crystal	space group	case	lab value	functional	remark	result
Pb5S3Se2	I4/mmm	(110) surface, 6.0 Å film	-	DFT-PBEsol	-	theoretical bandgap 1.30 eV
AgInGeO4	I-4, tetragonal	neutral interstitial oxygen (O_{i}), 28-atom supercell	-	DFT (LDA)	doubtful: the moment doesn't fit the electron count, so bands are partly filled on this k-mesh	theoretical largest eigenvalue gap in the neighborhood of the Fermi level 0.335 eV; theoretical HOMO-LUMO gap 0.000 eV
CsCl-type LaIn	Pm-3m, cubic	neutral lanthanum vacancy defect (Vac_{La}), 32-atom supercell	-	DFT-PBEsol	-	electronic DOS in a window of about ±0.4 eV centered on the Fermi energy 0.799 states/eV per atom
CaPtAl2	R3m	-	-	vdW-DF3-opt2	-	electronic DOS in a window of about ±0.4 eV centered on the Fermi energy 0.415 states/eV per atom
ZrMo2Se6	P-31c	-	-	SG4	doubtful: it includes the strain energy of another functional's geometry	formation energy from the elements -0.72 eV atom⁻¹
Ce2Ru2Al	Cmce, orthorhombic	(010) surface, t_film = 9.9 Å	-	r2SCAN+SOC	doubtful: it includes the strain energy of another functional's geometry	surface energy γ 1.32 J/m²
GaAl3PAs3	Pmm2	-	-	DFT-HSE06	-	theoretical largest eigenvalue gap in the neighborhood of the Fermi level 2.034 eV; theoretical HOMO-LUMO gap 2.034 eV
Ta5C2N3	Cm	Nb substituting for Ta (site 5 of 5), 1 in 15	-	r2SCAN-L	doubtful: it includes the strain energy of another functional's geometry	energy of substitution -0.01 eV
KFeTi2O6	C2/c, monoclinic	oxygen-site fluorine (F_{O}) (site 3 of 3), 1 of 24 replaced	-	DFT-PBEsol	not the ground state	M_tot per cell 19 μ_B; highest spin moment of any atom 3.539 μ_B
CaZnO2	Pnma, orthorhombic	(001) surface, t_film = 10.7 Å	-	DFT-PBEsol	-	VBM depth below vacuum 6.03 eV
YMnGe	P4/nmm, tetragonal	-	YMnGe (Pnma): volume = 19.69 Å³/atom (diffraction)	MACE-MPA-0 (machine-learned potential)	-	mean atomic volume 19.5 A^3/atom
Hg2Zn2S3Se	Cm, monoclinic	(010) surface, t_film = 10.0 Å	-	Stillinger-Weber (force field)	-	surface energy γ 0.83 J/m²